First-principles data

* wurtzite zinc oxide: SevenNet-0+D3(BJ) (machine-learned potential) V/N 12.2 Å³ per atom; vs lab value: volume = 11.90 Å³/atom (298 K, diffraction)
* Pd₆Te₃Se (R3): PET-OMat-S (machine-learned potential) speed of sound (shear waves, polycrystal) 1.748 km s⁻¹, elastic-constant Debye temperature TD 211.3 K
* Cu₆TaTi₂ (P6/mmm): EAM (force field) single-crystal elastic constant C44 28.05 GPa, Poisson's ratio (Voigt–Reuss–Hill average) 0.328, longitudinal acoustic velocity (polycrystalline average) 4.570 km s⁻¹, speed of sound (shear waves, polycrystal) 2.313 km s⁻¹, elastic-constant Debye temperature TD 321.1 K
* Mo₂Nb (P4/nmm): PET-MAD-S 1.6 (machine-learned potential) V/N 16.5 Å³ per atom
* Cu₂NiNb (P4mm): hybrid DFT (HSE06) calculated energy gap 0.00 eV
* ZnIn3BiTe4 (P1): DFT (r2SCAN) calculated smallest direct gap 0.932 eV
* Sn₅Sr (P6/mmm): DFT (r2SCAN) E_f -0.20 eV/atom
* HfSi₃CGe₃ (R3m): PET-OMat-S (machine-learned potential) compression modulus 90 GPa